MACE-MPA-0 (machine-learned potential) run on Ba3Mn2FeO9 (space group P3m1), -0.75% biaxial strain in the (0001) plane (remark: doubtful) finished: average volume per atom = 12.9 Å³ per atom
DFT (r2SCAN) run on BaRh3Zn2 (space group P6/mmm), -3.6% biaxial strain in the (0001) plane finished: average volume per atom = 17.2 Å³ per atom
hybrid DFT (HSE06) run on tetragonal BaSrYSbO6 (space group #82) finished: average volume per atom = 14.5 Å³ per atom
DFT (PBEsol) run on rokühnite (H4FeO2Cl2), +1.5% [001] uniaxial strain finished: average volume per atom = 11.9 Å³ per atom; vs lab value: unstrained H4FeO2Cl2 (C2/m): volume 12.06 Å³/atom (diffraction)
r2SCAN+rVV10 run on SiSb4Te7 (space group P-3m1), -2.4% biaxial strain in the (0001) plane finished: average volume per atom = 30.7 Å³ per atom
HSE06+D3 run on orthorhombic CH4P2Se (space group #18), external pressure of 0.5 GPa finished: average volume per atom = 16.0 Å³ per atom
r2SCAN+SOC run on monoclinic Rb3RhClF5 (space group #8) finished: average volume per atom = 23.6 Å³ per atom
DFT (r2SCAN) run on Cd2Zn3S4Te (space group R3m) finished: average volume per atom = 23.4 Å³ per atom
optPBE-vdW run on MgGeO3 ilmenite, -1.5% [1-100] uniaxial strain finished: average volume per atom = 10.0 Å³ per atom; vs lab value: unstrained MgGeO3 (R-3): volume 9.67 Å³/atom (diffraction)
DFT (PBEsol) run on orthorhombic Ti2Ni3 (space group #63), +2% [100] uniaxial strain finished: average volume per atom = 12.5 Å³ per atom
MACE-MPA-0+D3(BJ) (machine-learned potential) run on Cu2B2SSe3 (space group P1) finished: average volume per atom = 16.2 Å³ per atom
DFT (PBEsol) run on rock-salt HgO (space group #225), external pressure of 8 GPa finished: average volume per atom = 13.5 Å³ per atom; vs lab value: HgO (Imm2) at ambient pressure: volume 16.13 Å³/atom (diffraction)
PET-OMat-S (machine-learned potential) run on monoclinic La2Sc4As2S (space group #8), -1.6% equibiaxial strain in (001) finished: average volume per atom = 23.7 Å³ per atom
DFT (PBEsol) run on tetragonal ZrPd2In5 (space group #139) finished: average volume per atom = 19.5 Å³ per atom
MACE-MPA-0 (machine-learned potential) run on tetragonal Ta3NbMo2 (space group #139), +1% equibiaxial strain in (001) finished: average volume per atom = 17.5 Å³ per atom
DFT (PBEsol) run on cubic ZnScPdNi (space group #216) finished: average volume per atom = 14.4 Å³ per atom
rev-vdW-DF2 run on trigonal Zr2PtS6 (space group #162) finished: average volume per atom = 21.7 Å³ per atom
HSE06+D3 run on triclinic C2H8ClNOGe (space group #2) finished: average volume per atom = 11.4 Å³ per atom
mBEEF run on cubic Ta3Os (space group #223), +0.75% [110] uniaxial strain finished: average volume per atom = 16.4 Å³ per atom
DFT (PBEsol) run on hexagonal V3MoCo3Al (space group #187) finished: average volume per atom = 12.3 Å³ per atom
DFT (PBEsol) run on VCo3B2 (space group P6/mmm) finished: average volume per atom = 9.2 Å³ per atom
DFT (PBEsol) run on Cu3ZnAl2 (space group P4/mmm) finished: average volume per atom = 12.8 Å³ per atom
DFT (r2SCAN) run on tetragonal MgAu5Ag2 (space group #139), +0.75% equibiaxial strain in (100) finished: average volume per atom = 17.4 Å³ per atom
optB86b-vdW run on tetragonal TiNbN (space group #129) finished: average volume per atom = 12.7 Å³ per atom